DFT results

Calculations on ScAlN2 (Pmmn, orthorhombic) with AM05 yield a cell volume per atom of 9.8 A^3/atom.
With PBEsol, we obtain for BeZnTe2 (P-4m2, tetragonal) a cell volume per atom of 24.9 A^3/atom.
Calculations on Hf2ZrN2 (C2/m, monoclinic) with HSE12+SOC yield a cell volume per atom of 14.0 A^3/atom.
Calculations on LiNaNb2Se6 (Pmm2, orthorhombic) with vdW-DF3-opt2 yield a cell volume per atom of 28.0 A^3/atom.
Calculations on MgHg3S4 (P3m1, trigonal) with MACE-MPA-0 (machine-learned potential) yield a cell volume per atom of 26.1 A^3/atom.
Calculations on RuPd3Al4 (Im-3m) with r²SCAN yield a cell volume per atom of 13.9 A^3/atom.
With PBEsol, we obtain for TiTaMnIr (F-43m, cubic) a cell volume per atom of 14.4 A^3/atom.
Calculations on IrGe2 (Fm-3m) with WC yield a cell volume per atom of 17.3 A^3/atom.
Calculations on YSc5WO12 (P1, triclinic) ((001)-plane biaxial strain: -2%) with PBEsol yield a cell volume per atom of 11.3 A^3/atom.
Calculations on Y2Mn4SnSi3 (Amm2, orthorhombic) with HSE06 (remark: doubtful) yield a cell volume per atom of 19.2 A^3/atom.
Calculations on Na2In4ICl5 (C2/m) with PET-OMat-S (machine-learned potential) yield a cell volume per atom of 31.2 A^3/atom.
With PBEsol, we obtain for Sc2Ge (P4/nmm, tetragonal) a cell volume per atom of 20.0 A^3/atom.
Calculations on Zn5Ga2S8 (I-4m2) with PBEsol yield a cell volume per atom of 19.7 A^3/atom.
Calculations on Li2AgPSe3S (Cm, monoclinic) with SevenNet-0 (machine-learned potential) (remark: doubtful: it relaxed to a cell whose proportions differ from the given one's by over 8%) yield a cell volume per atom of 23.5 A^3/atom.
With HSE06, we obtain for PdNi2Tl (P4/mmm, tetragonal) (remark: doubtful) a cell volume per atom of 15.4 A^3/atom.
Calculations on Al3PSb2 (Imm2, orthorhombic) ((001)-plane biaxial strain: +3%) with PET-OMat-S (machine-learned potential) yield a cell volume per atom of 27.4 A^3/atom.
Calculations on Ti3HfAl2C2 (P3m1, trigonal) with PBEsol yield a cell volume per atom of 14.3 A^3/atom.
With PBEsol, we obtain for Zr2CoNi (P21/m) (+1% biaxial strain in the (001) plane) a cell volume per atom of 16.0 A^3/atom.
Calculations on NaYOsH6 (F-43m, cubic) with PET-MAD-S 1.6 (machine-learned potential) yield a cell volume per atom of 9.7 A^3/atom.
As measured, unstrained Li2O (Fm-3m) has a volume of 8.23 Å³/atom (diffraction). With PBEsol, we obtain for Li2O (Fm-3m) (-1.5% biaxial strain in the (110) plane) a cell volume per atom of 7.8 A^3/atom.
With r2SCAN+D3(BJ), we obtain for TiMo6 (R-3m, rhombohedral) a cell volume per atom of 15.4 A^3/atom.
With r²SCAN, we obtain for Rb2HgGeSe4 (I-42m) (-1% biaxial strain in the (100) plane) a cell volume per atom of 29.7 A^3/atom.
Calculations on Ca2AgSi (Fm-3m, cubic) with PBEsol yield a cell volume per atom of 22.9 A^3/atom.
Calculations on Sc6Sn2SiTe3 (C2/m) with PET-OMAD-S (machine-learned potential) yield a cell volume per atom of 23.8 A^3/atom.